Ga6P2As3Sb in P-4m2, +2% biaxial strain in the (001) plane
functional: GGA-PBEsol
volume: 23 Å³/atom

hafnium carbide Hf2C in P-31m
functional: HSE06 hybrid DFT
volume: 16 Å³/atom

MgRuPtAl intermetallic in F-43m
functional: rVV10
volume: 15 Å³/atom

Lu2Si2S7 in C2/m
functional: r2SCAN meta-GGA
volume: 24 Å³/atom

Y3Ru2Au intermetallic in P4/mmm
functional: PET-OMAD-S (machine-learned potential)
volume: 20 Å³/atom

β-SrCN2, at 8 GPa
functional: PET-OMat-S (machine-learned potential)
volume: 16 Å³/atom
measured: SrCN2 (R-3m) at ambient pressure: volume 17.12 Å³/atom (293 K, diffraction)

lutetium copper silicide LuCuSi in P6_3mc, +1% biaxial strain in the (0001) plane
functional: HSE06 hybrid DFT
volume: 18 Å³/atom
measured: unstrained LuCuSi (P63/mmc): volume 17.33 Å³/atom (diffraction)

CsRb3K2As2 in P3m1, at 3 GPa
functional: HISS
volume: 35 Å³/atom

rubidium potassium beryllium arsenide Rb2K2BeAs2 in R-3m
functional: HSE06 hybrid DFT
volume: 37 Å³/atom

silver tin selenide Ag2SnSe3 in Imm2
functional: r2SCAN meta-GGA
volume: 28 Å³/atom

SrLa2O2F4 in I4/mmm
functional: BLYP
volume: 16 Å³/atom

zirconium aluminum germanide ZrAl2Ge in I4/mmm
functional: GGA-PBEsol
volume: 17 Å³/atom

ilmenite-type ZnSnO3 in R-3
functional: HSE06 hybrid DFT
volume: 11 Å³/atom

Ra2YAsO6 in Fm-3m
functional: r2SCAN meta-GGA
volume: 14 Å³/atom

cesium scandium aluminum telluride Cs2ScAlTe4 in C2
functional: mBEEF
volume: 46 Å³/atom

AlGaS2Se in Cm
functional: HSE06 hybrid DFT
volume: 23 Å³/atom

Zr4CN3 in Pmmm
functional: PET-OMAD-S (machine-learned potential)
volume: 12 Å³/atom

rubidium mercury scandium fluoride RbHgScF6 in P312, -2.4% uniaxial strain along [11-20]
functional: r2SCAN meta-GGA
volume: 19 Å³/atom

cesium mercury gallium selenide CsHg2GaSe4 in I222
functional: GGA-PBEsol
volume: 31 Å³/atom

SrSnP in P4/nmm
functional: MACE-MPA-0 (machine-learned potential)
volume: 29 Å³/atom

lead mercury zinc sulfide PbHg3ZnS5 in R3m
functional: HSE12s+SOC
volume: 26 Å³/atom

Nb2Pd3 in Immm
functional: SevenNet-0 (machine-learned potential)
volume: 16 Å³/atom

SrMg2N2 in P-3m1, -0.75% uniaxial strain along [1-100]
functional: AM05
volume: 14 Å³/atom

TiO3 in Cmcm
functional: rVV10
volume: 11 Å³/atom